According to DFT (r2SCAN), LaGe (space group Cmcm) has a largest atomic moment of 0.14 μB, a magnetisation of 0.00 T, a size of the spin polarisation at Fermi level of 0.00 % and a lead of parallel spins over the best other order of -11 meV per magnetic atom.
At the DFT (r2SCAN) level, Tl3FeS4 (space group C2) (remark: the magnetic order is undecided) shows a largest atomic moment of 3.62 μB and a magnetisation of 0.00 T.
At the r2SCAN+U level, rhombohedral thallium iron oxide TlFeO2 (space group No. 160) shows a largest atomic moment of 3.98 μB, a magnetisation of 0.00 T and a lead of parallel spins over the best other order of -28 meV per magnetic atom.
According to DFT (r2SCAN), Sr<sub>2</sub>MgSbO<sub>6</sub> (space group Fm-3m) (remark: the magnetic order is undecided) has a largest atomic moment of 0.16 μB, a magnetisation of 0.09 T, a size of the spin polarisation at Fermi level of 91 % and a lead of parallel spins over the best other order of 4 meV per magnetic atom.
At the DFT (r2SCAN) level, VRuIr6 (space group Fm-3m) shows a largest atomic moment of 0.68 μB, a magnetisation of 0.06 T, a size of the spin polarisation at Fermi level of 1 % and a lead of parallel spins over the best other order of 20 meV per magnetic atom.
At the DFT (r2SCAN) level, Fe7O12 (space group Im-3) shows a largest atomic moment of 3.69 μB, a magnetisation of 0.00 T and a lead of parallel spins over the best other order of -228 meV per magnetic atom.
At the DFT (r2SCAN) level, Ti<sub>5</sub>N<sub>4</sub> (space group I4/m) (remark: the magnetic order is undecided) shows a largest atomic moment of 0.15 μB, a magnetisation of 0.00 T, a size of the spin polarisation at Fermi level of 0.00 % and a lead of parallel spins over the best other order of -3 meV per magnetic atom.
At the DFT (r2SCAN) level, BaCaN4 (space group C2/m) shows a largest atomic moment of 0.27 μB, a magnetisation of 0.00 T, a size of the spin polarisation at Fermi level of 0.00 % and a lead of parallel spins over the best other order of -50 meV per magnetic atom.
According to DFT (r2SCAN), Mg<sub>6</sub>Cr<sub>2</sub>S<sub>9</sub> (space group P-31m) (remark: the magnetic order is undecided) has a largest atomic moment of 2.79 μB, a magnetisation of 0.23 T and a lead of parallel spins over the best other order of 0.0 meV per magnetic atom.
According to DFT (r2SCAN), KUS<sub>3</sub> (space group Pnma) has a largest atomic moment of 1.22 μB, a magnetisation of 0.00 T and a lead of parallel spins over the best other order of -23 meV per magnetic atom.
At the r2SCAN+U level, CuNi<sub>4</sub>O<sub>5</sub> (space group P-1) shows a largest atomic moment of 1.65 μB, a magnetisation of 0.00 T and a lead of parallel spins over the best other order of -94.6 meV per magnetic atom.
According to DFT (r2SCAN), Pb<sub>2</sub>LaCu<sub>3</sub>O<sub>7</sub> (space group Pmmm) has a largest atomic moment of 0.41 μB, a magnetisation of 0.00 T, a size of the spin polarisation at Fermi level of 0.00 % and a lead of parallel spins over the best other order of -21 meV per magnetic atom.
At the r2SCAN+U level, spinel MnIn<sub>2</sub>O<sub>4</sub> shows a largest atomic moment of 4.15 μB, a magnetisation of 0.00 T and a lead of parallel spins over the best other order of -11 meV per magnetic atom.
At the hybrid DFT (HSE06) level, MnSc2Se2S2 (space group Cm) shows a largest atomic moment of 4.41 μB, a magnetisation of 0.00 T and a lead of parallel spins over the best other order of -9 meV per magnetic atom.
According to r2SCAN+U, WO<sub>2</sub> (space group Fm-3m) has a largest atomic moment of 1.14 μB, a magnetisation of 0.77 T and a lead of parallel spins over the best other order of 31 meV per magnetic atom.
At the DFT (r2SCAN) level, K<sub>7</sub>PuB<sub>48</sub> (space group Pm-3m) shows a largest atomic moment of 4.71 μB, a magnetisation of 0.00 T, a size of the spin polarisation at Fermi level of 0.00 % and a lead of parallel spins over the best other order of -9 meV per magnetic atom.
At the DFT (r2SCAN) level, ZrCoSb (space group P-62m) shows a largest atomic moment of 1.10 μB, a magnetisation of 0.00 T, a size of the spin polarisation at Fermi level of 0.00 % and a lead of parallel spins over the best other order of -20 meV per magnetic atom.
At the hybrid DFT (HSE06) level, Mo<sub>2</sub>O<sub>3</sub> (space group R-3c) shows a largest atomic moment of 1.07 μB and a magnetisation of 0.00 T.
At the DFT (r2SCAN) level, CoHf<sub>2</sub>NbS<sub>6</sub> (space group R-3) shows a largest atomic moment of 1.80 μB, a magnetisation of 0.00 T and a size of the spin polarisation at Fermi level of 0.00 %.
According to DFT (r2SCAN), MnPtSi (space group F-43m) has a largest atomic moment of 3.71 μB, a magnetisation of 0.82 T, a size of the spin polarisation at Fermi level of 2 % and a lead of parallel spins over the best other order of 55 meV per magnetic atom. Measurements on MnPtSi (orthorhombic TiNiSi-type, Pnma) find a saturation moment per atom of 1 μB (in a saturating field, 2 K, pulsed-field magnetisation up to 600 kOe).
According to DFT (r2SCAN), FeMoN<sub>2</sub> (space group P6<sub>3</sub>/mmc) has a largest atomic moment of 3.35 μB, a magnetisation of 0.00 T, a size of the spin polarisation at Fermi level of 0.00 % and a lead of parallel spins over the best other order of -28 meV per magnetic atom.
At the r2SCAN+rVV10 level, Heusler Fe<sub>2</sub>TiSn shows a largest atomic moment of 0.96 μB, a magnetisation of 0.00 T and a size of the spin polarisation at Fermi level of 0.00 %.
At the r2SCAN+U+rVV10 level, VF<sub>2</sub> (space group Pmmn) shows a largest atomic moment of 2.22 μB, a magnetisation of 0.00 T and a lead of parallel spins over the best other order of -11 meV per magnetic atom.
At the r2SCAN+U level, CuZn<sub>2</sub>As<sub>2</sub>O<sub>6</sub> (space group Pbam) shows a largest atomic moment of 0.71 μB, a magnetisation of 0.00 T and a lead of parallel spins over the best other order of -1 meV per magnetic atom.
According to r2SCAN+U, double perovskite Ba<sub>2</sub>NiMoO<sub>6</sub> has a largest atomic moment of 1.72 μB, a magnetisation of 0.00 T and a lead of parallel spins over the best other order of -14 meV per magnetic atom. In experiments on it, the ordered moment is 2.04 μB (for Ni, by neutron diffraction, on a powder).
At the DFT (r2SCAN) level, Li<sub>2</sub>La<sub>2</sub>Pr<sub>4</sub>Ga (space group I4mm) (remark: 4f moments left out) shows a largest atomic moment of 0.16 μB, a magnetisation of 0.00 T and a size of the spin polarisation at Fermi level of 0.00 %.
According to DFT (LDA), NiIr<sub>2</sub>O<sub>6</sub> (space group P4<sub>2</sub>/mnm) has a largest atomic moment of 0.75 μB, a magnetisation of 0.00 T, a size of the spin polarisation at Fermi level of 0.00 % and a lead of parallel spins over the best other order of -19 meV per magnetic atom.
According to DFT (r2SCAN), Na<sub>4</sub>GaVO<sub>4</sub> (space group R-3m) has a largest atomic moment of 1.58 μB, a magnetisation of 0.00 T, a size of the spin polarisation at Fermi level of 0.00 % and a lead of parallel spins over the best other order of -50 meV per magnetic atom.
According to DFT (r2SCAN), GdZn<sub>3</sub>P<sub>3</sub> (space group P6<sub>3</sub>/mmc) (remark: the magnetic order is undecided) has a largest atomic moment of 6.99 μB.
At the hybrid DFT (HSE06) level, MgMnMo3O8 (space group P63mc) (remark: the magnetic order is undecided) shows a largest atomic moment of 4.17 μB, a magnetisation of 0.00 T and a lead of parallel spins over the best other order of -0.4 meV per magnetic atom.
At the DFT (r2SCAN) level, Na<sub>4</sub>C<sub>4</sub>As (space group R-3m) (remark: the magnetic order is undecided) shows a largest atomic moment of 0.05 μB, a magnetisation of 0.03 T and a size of the spin polarisation at Fermi level of 28 %.
According to DFT (r2SCAN), Cu<sub>4</sub>Mn<sub>13</sub>Al<sub>11</sub>Te<sub>32</sub> (space group P-4) (remark: the magnetic order is undecided) has a largest atomic moment of 4.38 μB, a magnetisation of 0.03 T, a size of the spin polarisation at Fermi level of 62 % and a lead of parallel spins over the best other order of -59 meV per magnetic atom.